Q: What does MACE-MPA-0 (machine-learned potential) give for a neutral bromine monovacancy (V<sub>Br</sub>) in tetragonal SmBi<sub>2</sub>O<sub>4</sub>Br (P4/mmm, #123) (32-atom cell, from the pure elements)?
A: The formation energy is 2.03 eV.

Q: What does rVV10 give for a neutral sulfur monovacancy (v<sub>S</sub>) (site 4 of 4) in hexagonal VMo<sub>2</sub>TaS<sub>8</sub> (P-6m2, #187) (36-atom cell, from the pure elements)?
A: The formation energy is 1.34 eV.

Task: estimate the r2SCAN+SOC result for the (110) surface of MgScZr2 (P4mm) (8.9 Å film).
Answer: density of states within about 0.2 eV of the Fermi level 1.396 states/eV per atom

Q: What does TM give for cubic MgHfFe<sub>4</sub> (F-43m, #216)?
A: The density of states within about 0.4 eV of the Fermi level is 0.831 states/eV per atom, the spin polarisation near the Fermi level is -6.50 % and the largest spin moment on one atom is 1.682 μB.

Q: What does GGA-PBEsol give for a cadmium atom occupying a gallium lattice site (Cd<sub>Ga</sub>) in monoclinic Sr<sub>3</sub>Ga<sub>2</sub>As<sub>4</sub> (C2/m, #12) (1 in 6)?
A: The substitution energy is 0.28 eV.

Q: What does TM give for a neutral O interstitial in La3YSb4 (Cmmm) (32-atom cell, from the pure elements) (remark: doubtful: it includes the strain energy of another functional's geometry)?
A: The formation energy is -2.81 eV.

Q: What does LDA give for an arsenic atom occupying a sulfur lattice site (As<sub>S</sub>) (site 3 of 3) in hexagonal MgLa<sub>3</sub>AlS<sub>7</sub> (P6<sub>3</sub>, #173) (1 in 14)?
A: The calculated widest gap near the Fermi level is 1.330 eV and the calculated gap between filled and empty levels is 0.093 eV.

Task: estimate the r²SCAN result for hexagonal Ti<sub>3</sub>Pd<sub>2</sub>PtIn<sub>3</sub> (P-62m, #189).
Answer: density of states within about 0.4 eV of the Fermi level 0.459 states/eV per atom, spin polarisation near the Fermi level 23.33 %, shear modulus (Hill average) 52.45 GPa, Young's modulus (Hill average) 139.4 GPa, elastic constant C11 226.6 GPa and elastic constant C12 115.3 GPa

Q: What does r2SCAN+SOC give for the (100) surface of SrAuZn2Sn (I4mm) (4.4 Å film) (remark: doubtful: it includes the strain energy of another functional's geometry)?
A: The surface energy is 0.81 J/m2.

Q: What does SCAN give for AlGa3P2Sb2 (Pm) (remark: doubtful: it includes the strain energy of another functional's geometry)?
A: The formation energy is -0.30 eV/atom.

Q: What does optB88-vdW give for Rh5AgIn4 (P4/mmm)?
A: The density of states within about 0.2 eV of the Fermi level is 0.372 states/eV per atom.

Task: estimate the GGA-PBEsol result for a cubic PdHg(001) slab (P2<sub>1</sub>3, #198) (5.2 Å film) (remark: doubtful).
Answer: density of states within about 0.2 eV of the Fermi level 0.444 states/eV per atom

Q: What does r2SCAN+SOC give for the (010) surface of SrPtZn (Pnma) (8.9 Å film)?
A: The work function is 3.10 eV.

Task: estimate the optB88-vdW result for Na substituting for Mg (6-fold site) in Mg2Mo3O8 (P63mc) (1 in 4) (remark: doubtful: it includes the strain energy of another functional's geometry).
Answer: substitution energy 2.32 eV

Task: estimate the rVV10 result for a tantalum atom occupying a titanium lattice site (Ta<sub>Ti</sub>) in trigonal ZrTiSnS<sub>6</sub> (P3m1, #156) (1 in 4).
Answer: largest spin moment on one atom 0.209 μB

Task: estimate the GGA-PBEsol result for a neutral N vacancy (site 5 of 5) in Ga2B3N5 (Cm) (30-atom cell, from the pure elements).
Answer: formation energy 4.75 eV

Task: estimate the r2SCAN+rVV10+SOC result for triclinic ordered Sn<sub>3</sub>SbTe<sub>0.5</sub>Se<sub>1.5</sub> (P-1, #2).
Answer: density of states within about 0.4 eV of the Fermi level 0.446 states/eV per atom

Q: What does vdW-DF3-opt2 give for a two-dimensional crystal of trigonal TiSnPtSe<sub>6</sub> (P312, #149) (1 layer)?
A: The ionization potential is 5.81 eV.

Task: estimate the PET-OMat-S (machine-learned potential) result for a platinum atom occupying an aluminum lattice site (Pt<sub>Al</sub>) (next to 6 Al and 8 Ru) in tetragonal Ru<sub>2</sub>Al<sub>3</sub> (I4/mmm, #139) (1 in 15).
Answer: substitution energy 1.77 eV

Q: What does r²SCAN give for trigonal In<sub>5</sub>AlP<sub>2</sub>As<sub>4</sub> (P3m1, #156)?
A: The formation energy is -0.40 eV/atom.

Task: estimate the r²SCAN result for monoclinic sodium metathioantimonite (NaSbS<sub>2</sub>) (C2/m, #12).
Answer: calculated band gap 1.24 eV
Experimentally, NaSbS2 (C2/c) has an optical gap of 1.73 eV (at room temperature, by diffuse reflectance, on a powder).

Task: estimate the r2SCAN+rVV10 result for orthorhombic Ti<sub>5</sub>Cu (Cmmm, #65).
Answer: density of states within about 0.4 eV of the Fermi level 1.353 states/eV per atom

Task: estimate the r²SCAN result for rhombohedral Ag<sub>7</sub>Cu<sub>2</sub> (R-3, #148) (remark: doubtful).
Answer: density of states within about 0.4 eV of the Fermi level 0.232 states/eV per atom

Task: estimate the OFR2 result for TaTiCo4Al10 (C2/m) (remark: doubtful: it includes the strain energy of another functional's geometry).
Answer: formation energy -0.17 eV/atom

Q: What does HISS give for the (110) surface of ScAg8 (I4/mmm) (18.3 Å film)?
A: The calculated band gap is 0.00 eV.

Task: estimate the r²SCAN result for a neutral Pt vacancy in VPtGa (Cmcm) (24-atom cell, from the pure elements).
Answer: formation energy 2.33 eV

Q: What does HISS give for a (100) film of MgHfBi (about 11 Å thick ({110} on the underlying tetragonal axes), with Cd for the outermost Mg)?
A: The work function is 4.17 eV.

Task: estimate the PET-OMat-S (machine-learned potential) result for the (001) surface of Ru4Ni3 (C2/m) (7.6 Å film).
Answer: surface energy 2.46 J/m2

Q: What does HISS give for a calcium atom occupying a platinum lattice site (Ca<sub>Pt</sub>) in A15 Nb<sub>3</sub>Pt (1 in 8)?
A: The density of states within about 0.4 eV of the Fermi level is 0.696 states/eV per atom.

Task: estimate the HSE result for TaPd11Sn4 (Ama2) (far pair) (remark: doubtful: it includes the strain energy of another functional's geometry).
Answer: interaction energy of the pair (negative for attraction) -0.422 eV

Q: What does SevenNet-0 (machine-learned potential) give for a neutral strontium monovacancy (V<sub>Sr</sub>) in monoclinic SrZnBiSb (C2/m, #12) (32-atom cell, from the pure elements)?
A: The formation energy is 2.37 eV.

Task: estimate the HSEsol+SOC result for the (11-20) surface of RbLi2InCl6 (R-3) (12.7 Å film).
Answer: calculated band gap 4.71 eV